Simulation summary

Calculations on In4SbBi3 in Amm2 (+0.8% [010] uniaxial strain) with GGA-PBE yield a calculated band gap of 0.0 eV.
Calculations on VCoSi in F-43m with GGA-PBEsol yield a calculated smallest direct gap of 1.034 eV.
With DFT-LDA, we obtain for a sheet of SnO (-1.5% uniaxial strain along a shortest lattice vector) an electron affinity of 2.7 eV.
With GW (G0W0 from PBE), we obtain for KBr in Pm-3m a calculated band gap of 6.5 eV. In the lab, KBr (Fm-3m) shows a band gap of 7.4 eV.
Calculations on sulfur (S) in Pbam (+2% [001] uniaxial strain) with PBE+D3(BJ) yield a calculated band gap of 0.0 eV. Experiment gives unstrained S (Fddd) a band gap of 2.5 eV.
Calculations on nickel oxide (NiO) in R-3m with SevenNet-l3i5 (machine-learned potential) yield a bulk modulus of 159 GPa. In the lab, NiO (R-3m) shows a bulk modulus of 203 GPa (powder, synchrotron x-ray diffraction to 8 GPa).
With PBE0@PBE, we obtain for CsPbFBr2 in P4/mmm (-2.25% strain along [110], no Poisson relaxation) a calculated band gap of 2.9 eV.
With GGA-PBE, we obtain for TaVO5 in Pm (under an applied pressure of 6 GPa) a volume of 12 Å³/atom. As measured, TaVO5 (Pnma) at ambient pressure has a volume of 16.19 Å³/atom (diffraction).